Task: estimate the r2SCAN meta-GGA result for AuLaO2 (R-3m) (remark: without LO-TO splitting).
Answer: maximum zone-center phonon frequency (no LO-TO splitting) 638 1/cm

Task: estimate the r2SCAN+SOC result for cubic Ta<sub>3</sub>Se (Pm-3n, #223).
Answer: formation energy 0.03 eV/atom

Q: What does SCAN+rVV10 give for monoclinic CsHF (C2/m, #12) (remark: doubtful)?
A: The harmonic average of the effective mass of holes over crystal directions is 2.272 m₀.

Q: What does HSE06 hybrid DFT give for MgZnHg4Se4Te2 (Cm) (at 4 GPa)?
A: The calculated E<sub>g</sub> is 0.92 eV.

Task: estimate the r2SCAN-L result for hexagonal MoAs<sub>2</sub> (P6<sub>3</sub>/mmc, #194).
Answer: volume 19.4 Å^3/atom
When MoAs2 (C2) is measured, the volume is 16.77 Å³/atom (diffraction).

Q: What does DFT (PBEsol) give for monoclinic Ca<sub>2</sub>Ge<sub>2</sub>Te<sub>3</sub>Se (Pm, #6)?
A: The volume is 27.5 Å^3/atom.

Task: estimate the LDA+SOC result for Zr3In2Zn (P4/mmm).
Answer: calculated E<sub>g</sub> 0.00 eV

Q: What does MACE-MPA-0 (machine-learned potential) give for orthorhombic CuBa<sub>2</sub>O<sub>3</sub> (Immm, #71) (+1.5% biaxial strain in the (001) plane) (remark: without LO-TO splitting)?
A: The maximum zone-center phonon frequency (no LO-TO splitting) is 457 1/cm.

Q: What does r2SCAN meta-GGA give for tetragonal Ru<sub>4</sub>Ca<sub>2</sub>Sr<sub>2</sub>SiGe<sub>3</sub> (I4mm, #107) (+2.4% biaxial strain in the (001) plane) (remark: without LO-TO splitting)?
A: The maximum zone-center phonon frequency (no LO-TO splitting) is 345 1/cm.

Q: What does MACE-MPA-0 (machine-learned potential) give for trigonal BiNb<sub>2</sub>K<sub>3</sub>O<sub>9</sub> (P-3m1, #164)?
A: The formation energy is -2.14 eV/atom.

Task: estimate the AM05 result for MgPb2S2Se (Immm).
Answer: calculated E<sub>g</sub> 0.45 eV

Task: estimate the DFT (PBEsol) result for MoRh (P4/mmm) (remark: without LO-TO splitting).
Answer: maximum zone-center phonon frequency (no LO-TO splitting) 192 1/cm

Task: estimate the DFT-LDA result for Ag2TeI6 (P-31m).
Answer: formation energy -0.48 eV/atom

Q: What does RPA@r2SCAN give for orthorhombic TiSiO<sub>4</sub> (Cmmm, #65)?
A: The formation energy is -2.99 eV/atom.

Q: What does DFT (PBEsol) give for tetragonal ordered Mg<sub>0.5</sub>Zn<sub>0.5</sub>O (P4/nmm, #129) (-1% biaxial strain in the (001) plane)?
A: The volume is 9.4 Å^3/atom.

Task: estimate the BLYP result for orthorhombic WIr<sub>3</sub>O<sub>8</sub> (Immm, #71).
Answer: density of states N(E) averaged over approximately E<sub>F</sub> ± 0.4 eV 0.446 states/eV per atom and largest atomic spin magnetic moment 0.000 μB